Crystal & Space group & Functional & Intrinsic resistivity at 300 K [micro-ohm cm] & experiment \\
\hline
BSeZr$_2$ & P6$_3$/mmc & DFT (PBEsol) & 32 & - \\
SScSi & P4/nmm & DFT (PBEsol) & 15 & - \\
B1 yttrium(III) phosphide & - & r2SCAN meta-GGA & 34 & - \\
ScNbB4 & Immm & r2SCAN meta-GGA & 8 & - \\
PdPtSn2 & P-3m1 & DFT (PBEsol) & 9 & - \\
Li$_2$PPt & F$\bar{4}$3m & r2SCAN meta-GGA & 47 & - \\
HfMoTe & P4/nmm & r2SCAN meta-GGA & 70 & - \\
TcZr$_2$ & I4/mmm & DFT (PBEsol) & 34 & - \\
Li2MgSn & Fm-3m & r2SCAN meta-GGA & 19 & - \\
AsBaIr & P2$_1$3 & r2SCAN meta-GGA & 53 & - \\
NiAl (nickel monoaluminide) & P2$_1$3 & r2SCAN meta-GGA & 22 & NiAl (β, Pm-3m): resistivity = 8.4 μΩ cm (298 K) \\
AuCu3-type YIn3 & Pm-3m & DFT (PBEsol) & 13 & resistivity = 8 μΩ cm (single crystal, 295 K, four-wire resistance) \\